Computed values

crystal & space group & case & method & remark & result & observed \\
\hline
chalcopyrite copper aluminum selenide & I-42d & substitutional scandium impurity at the copper site (ScCu), 1/8 substitution & HSE06 & doubtful: the moment doesn't fit the electron count, so bands are partly filled on this k-mesh & computed largest energy gap near the Fermi level 1.833 eV; computed energy gap between occupied and unoccupied states 0.000 eV; total spin magnetic moment of the cell 1.5 μB; maximum spin magnetic moment on a single atom 0.717 μB & undoped CuAlSe2 (I-42d): band gap = 2.67 eV (295 K) \\
Zn3Se2Te & P3m1 & neutral Se-on-Te antisite, 24-atom cell & LDA & - & computed largest energy gap near the Fermi level 0.457 eV; computed energy gap between occupied and unoccupied states 0.457 eV & - \\
Ca2LaTaN4 & Pmn21 & neutral Ca-on-Ta antisite, 32-atom cell & HSE06 & - & computed largest energy gap near the Fermi level 2.043 eV; computed energy gap between occupied and unoccupied states 0.481 eV; total spin magnetic moment of the cell 3 μB; maximum spin magnetic moment on a single atom 0.702 μB & - \\
Al$_{2}$Ga$_{5}$InN$_{8}$ & C222 & - & r²SCAN+rVV10 & - & computed largest energy gap near the Fermi level 2.220 eV; computed energy gap between occupied and unoccupied states 2.220 eV & - \\
ordered Sc$_{0.5}$Al$_{0.5}$N & Pm & - & DD-r²SCANH & - & computed largest energy gap near the Fermi level 4.937 eV; computed energy gap between occupied and unoccupied states 4.937 eV & - \\
Ba$_{5}$P$_{4}$ & Cmce & - & HSE06 & - & computed largest energy gap near the Fermi level 1.596 eV; computed energy gap between occupied and unoccupied states 1.596 eV & - \\
ordered W$_{0.75}$Mo$_{0.25}$Se$_{2}$ & P-6m2 & substitutional tellurium impurity at the selenium site (TeSe) (site 4 of 4), 1/24 substitution & rMS-RPBEl & - & computed largest energy gap near the Fermi level 0.915 eV; computed energy gap between occupied and unoccupied states 0.915 eV & - \\
scheelite-type strontium tungsten oxide & - & - & LDA & - & computed largest energy gap near the Fermi level 4.538 eV; computed energy gap between occupied and unoccupied states 4.538 eV & - \\